compound & symmetry & theory & result & experiment \\
\hline
YCu₂ & No. 74 & SCAN & a 4.260 Å; b-axis length 6.869 Å; length of lattice vector c 7.149 Å & a = 4.308, b = 6.891, c = 7.303 Å (diffraction, on the paper's own axes) \\
Mo₅Ge₃ & No. 193 & DFT (PBE) & a 7.455 Å; length of lattice vector c 5.143 Å & - \\
hexagonal Mn5Si3 & P63/mcm & optB86b-vdW & a 6.742 Å; length of lattice vector c 4.604 Å & a = 6.91, c = 4.81 Å (hexagonal D8_8, 300 K) \\
Sc₂Co & No. 140 & DFT (PBEsol) & a 6.212 Å; length of lattice vector c 5.550 Å & a = 6.375, c = 5.616 Å (CuAl2 type) \\
chalcopyrite cadmium silicon phosphide & - & BEEF-vdW & a 5.756 Å; length of lattice vector c 10.521 Å & a = 5.678, c = 10.423 Å (tetragonal) \\
rock-salt PbTe & Fm-3m & BEEF-vdW & a 6.640 Å & a = 6.44 Å (300 K) \\
YVO₄ (yttrium orthovanadate) & No. 141 & r2SCAN meta-GGA & a 7.132 Å; length of lattice vector c 6.293 Å & a = 7.118, c = 6.289 Å (zircon type, single crystal) \\
Zr3Al & Pm-3m & B3LYP & a 4.407 Å & a = 4.372 Å (Cu3Au type) \\
YB₆ (yttrium hexaboride) & No. 221 & SCAN & a 4.081 Å & a = 4.08 Å (CaB6 type) \\
KY(TeO₃)₂ & No. 62 & r2SCAN meta-GGA & a 13.610 Å; b-axis length 6.005 Å; length of lattice vector c 8.593 Å & a = 13.563, b = 5.991, c = 8.56 Å (298 K, diffraction, on the paper's own axes) \\
Ni₂B (dinickel boride) & No. 140 & vdW-DF2 & a 5.057 Å; length of lattice vector c 4.404 Å & a = 4.991, c = 4.247 Å (XRD) \\
Pb₂V₂O₅(SeO₃)₂ & No. 2 & PBE+U & a 6.966 Å; b-axis length 7.302 Å; length of lattice vector c 10.103 Å; α 97.42 °; interaxial angle β 93.14 °; interaxial angle gamma 95.39 ° & - \\
rock-salt RbCl & Fm-3m & r²SCANh & a 6.612 Å & a = 6.581 Å (298 K) \\
Sb₂O₅ (antimony pentoxide) & No. 15 & r²SCAN0 & a 12.586 Å; b-axis length 4.751 Å; length of lattice vector c 5.402 Å; interaxial angle β 103.82 ° & a = 12.65, b = 4.78, c = 5.42 Å (powder, X-ray diffraction, on the paper's own axes) \\
montebrasite (LiAl(PO₄)(OH)) & - & r²SCAN+D4 & a 5.014 Å; b-axis length 5.177 Å; length of lattice vector c 7.012 Å; α 106.55 °; interaxial angle β 109.34 °; interaxial angle gamma 97.92 ° & a = 5.18, b = 7.15, c = 5.04 Å (triclinic montebrasite, structure determination from earlier work, on the paper's own axes) \\
WAl4 & Cm & revPBE & a 5.302 Å; b-axis length 17.899 Å; length of lattice vector c 5.266 Å; interaxial angle β 99.99 ° & - \\
B2 ScAl & No. 221 & DFT-LDA & a 3.307 Å & a = 3.45 Å (CsCl type, 298 K) \\
ThSi2-type BaGe2 & I41/amd & HSE06 hybrid DFT & a 4.811 Å; length of lattice vector c 14.639 Å & a = 4.769, c = 14.737 Å \\
C15 YIr₂ & No. 227 & revTPSS & a 7.502 Å & a = 7.5 Å (diffraction) \\
rock-salt AgBr & Fm-3m & r2SCAN meta-GGA & a 5.785 Å & a = 5.77 Å (fcc) \\
rutile MnF2 & P42/mnm & AM05 & a 4.891 Å; length of lattice vector c 3.281 Å & a = 4.873, c = 3.31 Å (rutile) \\
half-Heusler niobium iron antimonide & - & r²SCAN+D3 & a 5.897 Å & a = 5.95 Å (half-Heusler) \\
cubic Laves phase ytterbium dialuminide & - & RPBE & a 7.963 Å & a = 7.884 Å (powder XRD) \\
α-TiAu & - & DFT (PBEsol) & a 3.306 Å; length of lattice vector c 6.011 Å & a = 3.335, c = 6.028 Å \\